How well do first-principles methods describe ScRuGe (P-62m)?

Lattice constant c: measured: 3.465 Å (Guinier powder X-ray diffraction) | calculated: r2SCAN 3.462 Å; LDA 3.403 Å
Lattice constant a: measured: 6.948 Å (Guinier powder X-ray diffraction) | calculated: LDA 6.848 Å; r2SCAN 6.951 Å